GW (G0W0@PBE) run on ordered Ba0.5Sr0.5TiO3 in #123, +1.5% [001] uniaxial strain finished: theoretical bandgap = 3.04 eV [expt.: Ba0.5Sr0.5TiO3 (alloy, Pm-3m): optical gap 3.05 eV (film, spin-coated at 5500 rpm on Si(100), annealed 850 C, reflectance Tauc plot)]
DFT-HSE06 run on SrPbNd4O8 in #38, +3% equibiaxial strain in (010) finished: theoretical bandgap = 4.17 eV
rSCAN run on Ni2AgIn3 in #65 finished: theoretical bandgap = 0.00 eV
PBE+D3(BJ) run on GeSbSe in #52 finished: theoretical bandgap = 0.83 eV
HSEsol run on Bi2O2Se in #139, +1.5% [001] uniaxial strain finished: theoretical bandgap = 1.03 eV
DFT-r2SCAN run on AuI in #63, same cell size and shape as InI (remark: doubtful) finished: theoretical bandgap = 0.17 eV
PBE+D3(BJ) run on melonite (NiTe2), -0.75% equibiaxial strain in (10-10) finished: theoretical bandgap = 0.00 eV [expt.: unstrained NiTe2 (P-3m1): band gap 0 eV (a metal, no gap)]
B3LYP run on ordered Sn0.5Ge0.5SSe in #6 finished: theoretical bandgap = 1.37 eV
DFT-PBEsol run on PtNi3GeSi3 in #6, +2% biaxial strain in (001), no Poisson relaxation finished: theoretical bandgap = 0.00 eV
DFT-PBEsol run on rhombohedral double perovskite Ba2BiTaO6, -2% equibiaxial strain in (0001) finished: theoretical bandgap = 2.51 eV [expt.: Ba2BiTaO6 (R-3): band gap 3.2 eV (film, 40 nm, optical absorption)]
LAK run on L12 Pt3Zn in Pm-3m finished: theoretical bandgap = 0.00 eV
PBE0@PBE run on SnCaHf2O6 in #38, same cell size and shape as SnSrHf2O6 finished: theoretical bandgap = 5.08 eV
PW91 run on cubic KNbO3 finished: theoretical bandgap = 1.59 eV
DFT-PBE run on HfTaV2Si4 in #47 finished: theoretical bandgap = 0.00 eV
DFT-PBEsol run on Rb2GeS3 in #12, +3% equibiaxial strain in (001) finished: theoretical bandgap = 2.22 eV
DFT-PBE run on Ti2SiGe3 in C222, -1% biaxial strain in the (001) plane finished: theoretical bandgap = 0.00 eV
PBE0@PBE run on LiF2H in #166, +2% equibiaxial strain in (0001) finished: theoretical bandgap = 10.91 eV
DFT-r2SCAN run on InGa2AlSe4 in P3m1 finished: theoretical bandgap = 1.13 eV
LAK run on YAlO3 in Imma, +1.5% uniaxial strain along [001], other dimensions held finished: theoretical bandgap = 5.03 eV
PBE0 run on LiAgSe in #129, +2% biaxial strain in (001), no Poisson relaxation finished: theoretical bandgap = 1.87 eV
PBE0@PBE run on SSeI4 in Cmmm finished: theoretical bandgap = 2.13 eV
GW (G0W0@PBEsol) run on ordered Si0.5Ge0.5 in #166 finished: theoretical bandgap = 0.92 eV [expt.: Si0.5Ge0.5 (alloy, amorphous): optical gap 1.43 eV (film, hydrogenated a-Si,Ge:H, about 50 at.% Ge, magnetron sputtered, Tauc plot)]
HSE06@PBE run on GeSi2N4 in Pm, -0.75% biaxial strain in the (100) plane finished: theoretical bandgap = 5.08 eV
HSEsol run on Au3PTe4 in I-42m, on the lattice of Cu3PTe4 finished: theoretical bandgap = 0.00 eV
DFT-PBE run on CoZr3Ni2Si3 in #156, -3% equibiaxial strain in (0001) finished: theoretical bandgap = 0.00 eV
DFT-r2SCAN run on TaSnS4, 2D slab, biaxial in-plane strain ε = +2% finished: theoretical bandgap = 0.00 eV
GW (G0W0@PBE) run on HfSnO4 in #115 finished: theoretical bandgap = 3.12 eV
HSE06@PBE run on Na2SrSiS4 in I-42m finished: theoretical bandgap = 4.09 eV [expt.: Na2SrSiS4 (R3c): band gap 3.87 eV (powder, 295 K, diffuse reflectance)]
LAK run on Pb2BiTaO6 in #38 finished: theoretical bandgap = 1.82 eV
DFT-HSE06 run on BaYAs in #139 finished: theoretical bandgap = 0.00 eV
DFT-PBE run on TaHfC in #156 finished: theoretical bandgap = 0.00 eV
DFT-PBE run on CdSc2O4 in #227, same cell size and shape as CdGa2O4 finished: theoretical bandgap = 3.37 eV